Calculated properties

When NiSb (P63/mmc) is measured, the volume is 17.28 Å³/atom (diffraction). We ran PET-OMat-S (machine-learned potential) on hexagonal NiSb (starting from the P63/mmc structure) and found that its atomic volume is 17 Å3/atom.

We ran HSE06@PBE on Ca4PdO6 (R-3c) ((0001) in-plane biaxial strain of -2.4%) and found that its calculated energy gap is 3.6 eV.

We ran PBEsol on MgTiN2 (P3m1) (12 GPa) and found that its atomic volume is 11 Å3/atom.

When ZnP4 (P21/c) is calculated with SevenNet-l3i5 (machine-learned potential), the enthalpy of formation is -0.1 eV per atom.

When chalcopyrite CuGaSe2 ((001) in-plane biaxial strain of +3%) is calculated with MACE-MPA-0 (machine-learned potential), the strain energy is 8.165 meV atom⁻¹ and the average in-plane stress (tensile positive) is 1.855 GPa.

We ran r2SCAN on InGaN2 (Pmn21) and found that its density is 6.615 g cm⁻³, its ⟨dNN⟩ is 1.993 Å, its lattice parameter along the a axis is 3.339 Å, its b lattice parameter is 6.762 Å, its c-axis lattice parameter is 4.726 Å and its average N-site bond length (4 nearest neighbors) is 2.059 Å.

When Cu6TeSe5 (P3m1) ((0001) in-plane biaxial strain of +2%) is calculated with PET-MAD-S 1.6 (machine-learned potential), the atomic volume is 21 Å3/atom.

We ran vdW-DF-cx on HfMoCN (R3m) and found that its electronic DOS in a window of about ±0.2 eV centered on the Fermi energy is 0.390 states/eV per atom and its average Fermi velocity is 5.065 10⁵ m/s.